[MACE-MPA-0 (machine-learned potential)] PbHg₄Se₅ (lead mercury selenide) (space group Imm2, No. 44) (remark: without LO-TO splitting): ω_max(Γ) = 151 1/cm
[GGA-PBEsol] K2SrTa2O7 (space group I4/mmm), at 3 GPa (remark: without LO-TO splitting): ω_max(Γ) = 809 1/cm
[HSE06+D3] CaClI (space group C2/m, No. 12), uniaxially strained by -3% along [001] (remark: without LO-TO splitting): ω_max(Γ) = 245 1/cm
[PET-OMAD-S (machine-learned potential)] Al₄AsN₃ (space group R-3m, No. 166) (remark: without LO-TO splitting): ω_max(Γ) = 745 1/cm
[GGA-PBEsol] AgBiSSe (space group P3m1, No. 156) (remark: without LO-TO splitting): ω_max(Γ) = 287 1/cm
[MACE-MPA-0 (machine-learned potential)] Ta-Pd-Pt compound TaPd₂Pt (space group P4/mmm, No. 123), fixed VPd₂Pt cell (remark: without LO-TO splitting): ω_max(Γ) = 228 1/cm
[GFN1-xTB (tight binding)] In5P3As2 (space group I-4m2) (remark: without LO-TO splitting): ω_max(Γ) = 349 1/cm
[PET-OMat-S (machine-learned potential)] MoZnAl2 (space group I-4m2) (remark: without LO-TO splitting): ω_max(Γ) = 344 1/cm
[PET-OMAD-S (machine-learned potential)] Pt-Ag-Zn compound Pt₂AgZn (space group Pmmm, No. 47) (remark: without LO-TO splitting): ω_max(Γ) = 201 1/cm
[PET-OMAD-S+D3(BJ) (machine-learned potential)] Cs₂LiAlCl₆ (cesium lithium aluminum chloride) (space group Fm-3m, No. 225), +2.25% biaxial strain parallel to (111), zero out-of-plane strain (remark: without LO-TO splitting): ω_max(Γ) = 337 1/cm
[PBEsol+U] Cu₃N (copper nitride) (space group Pm-3m, No. 221) (remark: without LO-TO splitting): ω_max(Γ) = 679 1/cm [experimental value: Cu3N (cubic anti-ReO3, Pm-3m): highest zone-centre phonon 629.1 cm⁻¹ (film, FTIR reflectivity and transmissivity)]
[optB88-vdW] rhombohedral GeTe, +1.5% shear, axes [0001] and [1-100] (remark: doubtful: the differences between the cells may be largely numerical noise or rounding; without LO-TO splitting): ω_max(Γ) = 148 1/cm [experimental value: unstrained GeTe (rhombohedral ferroelectric, R3m): highest zone-centre phonon 127 cm⁻¹ (Raman scattering)]